compound; space group; system; theory; remark; result; lab value
Li2TlAsI6; R-3; -; r2SCAN; without LO-TO splitting; maximum zone-center phonon frequency (no LO-TO splitting) 236 cm^-1; -
Zr4S3SeTe4; P3m1; -; rVV10; -; cell volume per atom 28 Å3/atom; -
Al5N2P2As; R3m; -1% uniaxial strain along [1-100]; r2SCAN; -; cell volume per atom 16 Å3/atom; -
cadmium germanium nitride (CdGeN2); I-42d; +1.6% (001) biaxial strain; r2SCAN; -; cell volume per atom 13 Å3/atom; -
SnKFI2; P2_1/m; -; DD-RSH-CAM; -; calculated direct band gap 3.891 eV; -
titanium monoxide (TiO); P-62m; -; PET-MAD-S 1.6 (machine-learned potential); -; cell volume per atom 10 Å3/atom; TiO (Fm-3m): volume 9.11 Å³/atom (diffraction)
Ru4Al3Ge (ruthenium aluminum germanide); P4/mmm; -; PBEsol; -; calculated band-gap energy 0.0 eV; -
NbCo3Si4; R3; -; vdW-DF3-opt2; -; calculated band-gap energy 0.0 eV; -